Boltzmann equation in r2SCAN+rVV10 run on Cd2ZnTe3 [Cc, #9] finished: off-diagonal share of the lattice thermal conductivity at 300 K from r2SCAN Boltzmann transport = 3.06 %, maximum-to-minimum directional phonon thermal conductivity ratio at 300 K from vdW-corrected r²SCAN = 1.12, lattice thermal conductivity along the least conductive direction at 300 K (dispersion-corrected r2SCAN) = 3.79 W/m·K, mean phonon Γ/ω (r2SCAN+vdW, 300 K) = 1.9 %, isotropic average of the lattice thermal conductivity tensor at 300 K (Boltzmann transport, r2SCAN meta-GGA) = 3.95 W/m·K
r²SCAN run on KY(SeO3)2 [Pnma, #62], (101) surface plane finished: ionisation energy = 5.50 eV
r2SCAN+rVV10 run on Sb2I2F11 [C2, #5], (001) surface plane (remark: perhaps lowered by a distortion) finished: surface energy σ = 0.19 J/m^2
HSE run on HgTa2O6 [Pbcn, #60] finished: E_form = -2.32 eV/atom
r2SCANh run on inverse spinel Zn2SnO4 [Imma] (remark: without LO-TO splitting) finished: top zone-centre optical mode = 665 1/cm [measured: Zn2SnO4 (inverse spinel, Fd-3m): highest zone-centre phonon 667 cm⁻¹ (ceramic, 300 K, Raman spectroscopy)]
r²SCAN run on ordered Sr0.75Ca0.25O [Pm-3m, #221] finished: E_form = -3.01 eV/atom
r²SCAN run on alpha-NaVO3 [C2/c, #15] finished: E_form = -2.50 eV/atom [measured: formation enthalpy -1145.8 kJ/mol (298 K)]
r²SCAN run on SrPd2Si2 [I4/mmm] finished: r2SCAN electron-phonon resistivity at 300 K in the lowest-resistivity direction, including any SOC correction = 18.74 uOhm cm
r²SCAN run on Ta5Ga2C3 [R-3m, #166] finished: bulk modulus = 230 GPa
HSE run on thortveitite-type Ca2As2O7 [C2/m] finished: calculated bandgap = 5.69 eV
r2SCAN+rVV10 run on MgGa2Te4 [I-4, #82], (100) surface plane finished: surface energy σ = 0.54 J/m^2
isotropic Eliashberg theory in r2SCAN run on SrGa5 [P6/mmm, #191] finished: superconducting transition temperature from isotropic Eliashberg theory = 8.7 K
HSE06, on the structure from r2SCAN+rVV10, of the electrons alone, at long wavelengths run on Ba3NbO6 [P1, #1] finished: linear birefringence = 0.306, index of refraction = 2.054
r²SCAN run on Ni2TiO4 [Fd-3m, #227], (100) surface plane (remark: may be polar) finished: surface energy σ = 2.07 J/m^2
r2SCAN, with a whole hole run on beta-SrNH, element: N, hole: whole finished: N K-edge E_0 (first inflection, FCH) = 397.5 eV, position of the first N K-edge XANES peak (full core hole) = 398.0 eV, N K-edge XANES first-peak cross section (full core hole) = 1.233 Mb, N K-edge XAS energy at maximum intensity, E_max (FCH) = 399.8 eV
anisotropic Eliashberg theory in PBEsol run on orthorhombic PtGe finished: superconducting transition temperature from anisotropic Eliashberg theory = 0.0 K [measured: superconducting temperature 0.4 K (B31)]